Calculated properties

PET-MAD-S 1.6 (machine-learned potential) predicts that monoclinic GaB3P4 (space group Cm) has an average volume per atom of 13.5 Å³/atom.

PBEsol predicts that Pd2Ni2GeSi (space group P-6m2) has an average volume per atom of 12.8 Å³/atom.

PBE predicts that orthorhombic TaNbO5 (tantalum niobium oxide) (space group Cmcm) (under an applied pressure of 8 GPa) has a calculated band gap Eg of 2.61 eV.

HSE06@PBE predicts that rhombohedral ordered Zn0.5Cd0.5CO3 (space group R-3) has a calculated band gap Eg of 4.93 eV.

r²SCAN gives tetragonal ordered Hf0.5Zr0.5O2 (space group P-4m2) a calculated minimum direct energy gap of 4.887 eV.

PBE predicts that hexagonal MgZn2O3 (magnesium zinc oxide) (space group P63mc) ((10-10) biaxial strain, ε = +1%) has a cell parameter along the c axis of 15.89 Å, a crystallographic density Dx of 4.515 g/cc, a mean distance to the closest neighbouring atom of 2.003 Å, a shortest center-to-vertex distance in the Mg coordination polyhedron of 1.988 Å, a longest Mg–neighbour distance in the first coordination sphere of 2.009 Å and an out-of-plane strain normal to (10-10) of -0.998 %.

MACE-MPA-0 (machine-learned potential) gives trigonal ordered InP0.5Sb0.5 (space group P3m1) (remark: without LO-TO splitting) a highest phonon wavenumber at q = 0 (without LO–TO splitting) of 283 cm^-1.

LDA predicts that antifluorite potassium telluride ((110) biaxial strain, ε = +1%) has an average volume per atom of 41.8 Å³/atom. Experimentally, unstrained K2Te (Fm-3m) has a volume of 45.15 Å³/atom (diffraction).

rVV10 gives monoclinic FeCl2 (ferrous chloride) (space group C2/m) (constrained to the MnCl2 lattice) a mean distance to the closest neighbouring atom of 2.506 Å and a mean bond length between the Fe site and its 6 nearest neighbours of 2.516 Å.

PET-OMat-S (machine-learned potential) gives rhombohedral intermetallic LaLi6Sc (space group R-3m) a heat of formation of 0.21 eV/atom.

PBEsol predicts that rhombohedral AgCrSe2 (silver chromium diselenide) (space group R3m) (AFM, alternating (10-11) planes) has a crystallographic density Dx of 6.603 g/cc and a mean distance to the closest neighbouring atom of 2.501 Å.

PBE gives tetragonal InS (indium monosulfide) (space group I4/mcm) a heat of formation of -0.47 eV/atom. Experimentally, InS (Pnnm) has a formation enthalpy of -33 kcal/mol, or -0.716 eV/atom (298 K).

PET-OMat-S (machine-learned potential) predicts that orthorhombic platinum monogermanide ((001) biaxial strain, ε = +0.75%) has an average volume per atom of 16.9 Å³/atom. In experiments on unstrained PtGe (Pnma), the volume is 16.14 Å³/atom (diffraction).

PBE predicts that trigonal Sn2GeTe3 (space group P-3m1) (under uniaxial strain of +1% in the [0001] direction) has an a-axis lattice constant of 4.400 Å, a cell parameter along the c axis of 11.03 Å, a crystallographic density Dx of 6.222 g/cc, a mean distance to the closest neighbouring atom of 3.111 Å, a shortest center-to-vertex distance in the Te coordination polyhedron of 3.037 Å and a longest Te–neighbour distance in the first coordination sphere of 3.191 Å.

PBEsol predicts that MgAgAs-type LuNiSb has an a-axis lattice constant of 6.176 Å, a crystallographic density Dx of 10.02 g/cc and a mean distance to the closest neighbouring atom of 2.674 Å. In the lab, it shows a = 6.226 Å (295 K, powder X-ray diffraction).

PBE gives tetragonal ordered BaZr0.5Ti0.5O3 (space group P4/mmm) (remark: doubtful) an average electron effective mass of 0.72 m₀.

PBEsol predicts that NaAu2 (space group Fd-3m) has a D(E) averaged from about 0.2 eV below to about 0.2 eV above EF of 0.228 states/eV per atom, a G_Hill of 32.33 GPa, a VRH Young's modulus of 86.39 GPa, an elastic constant C11 of 118.5 GPa, an elastic constant C12 of 72.53 GPa and an elastic constant C44 of 40.67 GPa.

LDA predicts that a sheet of CoTiO2Br2 (uniaxial strain of -1% in the sheet plane, transverse to the shortest primitive vector) has a magnetic moment per atom of 0.50 μB/atom.

PBEsol predicts that Co3Ni2Si10 (space group Immm) (-1% biaxial strain in the (001) plane) has a D(E) averaged from about 0.4 eV below to about 0.4 eV above EF of 0.206 states/eV per atom, a strain energy Es of 2.960 meV/atom and an average in-plane stress (tensile positive) of -3.693 GPa.

PBE predicts that a sheet of InI (indium(I) iodide) (uniaxial strain of -0.5% in the sheet plane, transverse to the shortest primitive vector) has a CBM depth below vacuum of 2.76 eV.

SevenNet-0 (machine-learned potential) gives MgHg7O8 (space group P3m1) an average volume per atom of 17.6 Å³/atom.

SCAN gives orthorhombic TaOS (space group Pmn21) a D(E) averaged from about 0.2 eV below to about 0.2 eV above EF of 0.453 states/eV per atom.

MACE-MPA-0 (machine-learned potential) predicts that GaInO3 (space group R3c) has a heat of formation of -1.83 eV/atom.

MEAM (force field) gives tetragonal intermetallic MnFeCo (space group I4mm) (remark: without LO-TO splitting) a highest phonon wavenumber at q = 0 (without LO–TO splitting) of 247 cm^-1.

MACE-MPA-0+D3(BJ) (machine-learned potential) predicts that hexagonal TiSiO4 (titanium orthosilicate) (space group P63mc) ((0001) biaxial strain, ε = -0.5%) has an average volume per atom of 20.6 Å³/atom.

MACE-MPA-0+D3(BJ) (machine-learned potential) predicts that monoclinic ordered Sn0.25Si0.5Ge0.25O2 (space group C2) has a heat of formation of -2.32 eV/atom.

HSE06 predicts that trigonal ScAl5N6 (scandium aluminum nitride) (space group P3m1) has a calculated minimum direct energy gap of 4.342 eV.

WC gives GeSi3O8 (space group C2/m) a calculated band gap Eg of 3.69 eV.

PBE gives rhombohedral Ca2SiCO6 (space group R32) ((0001) biaxial strain, ε = +2.4%) an average volume per atom of 13.9 Å³/atom.

PBE predicts that monoclinic barium bismuthate (space group C2/m) (under uniaxial strain of -1% in the [010] direction) has a strain energy Es of 0.714 meV/atom and a tension-positive uniaxial stress of -1.333 GPa.

r²SCAN gives Ti2TaNbAl12 (space group Pmmm) a longest Al–neighbour distance in the first coordination sphere of 2.882 Å.

AM05 predicts that hexagonal MnB2 (manganese diboride) (space group P6/mmm) ((0001) biaxial strain, ε = +1.5%) has a magnetic moment per atom of 0.00 μB/atom. As measured, unstrained MnB2 (AlB2 type, P6/mmm) has a saturation moment per atom of 0.0633 μB.